NaFeAs in P4/nmm by PBEsol → length of lattice vector a 3.867 Å, cell length c 6.846 Å; vs measured: a = 3.949, c = 7.04 Å (tetragonal, powder, diffraction)
Zr4Co4BiSb3 in P-43m by PET-OMat-S (machine-learned potential) → volume per atom 19 Å3/atom